Calculated properties

Experiment gives BiI3 (R-3) a = 7.525, c = 20.703 Å (trigonal layered). Within r2SCAN, rhombohedral BiI3 (space group R-3) is found to have a unit-cell edge length c of 21.686 Å.
In experiments on Tl4CdI6 (P4/mnc), a = 9.229, c = 9.605 Å (293 K, diffraction). Within r2SCAN, Tl4CdI6 (space group P4/mnc) is found to have a unit-cell edge length c of 9.844 Å.
Within PBE, In2Te3 (space group Imm2) is found to have a unit-cell edge length c of 6.389 Å.
In the lab, HfAl2 (P63/mmc) shows a = 5.241, c = 8.674 Å (powder X-ray diffraction). Within PBEsol, C14 HfAl2 (space group P63/mmc) is found to have a unit-cell edge length c of 8.630 Å.
In experiments on Zn3In2S6 (P3m1), a = 3.87, c = 18.9 Å (X-ray diffraction). Zn3In2S6 (space group P3m1) was studied in PBEsol, where its unit-cell edge length c equals 18.105 Å.
As measured, MgWO4 (P2/c) has a = 4.689, b = 5.675, c = 4.929 Å (on the paper's own axes). Within PBE, wolframite-type MgWO4 (space group P2/c) is found to have a unit-cell edge length c of 4.970 Å and an interaxial angle β of 90.65 degrees.
When K2Ce(PO4)2 (I41/amd) is measured, a = 7.032, c = 16.68 Å (diffraction). Within PBE, K2Ce(PO4)2 (space group I41/amd) is found to have a unit-cell edge length c of 17.946 Å.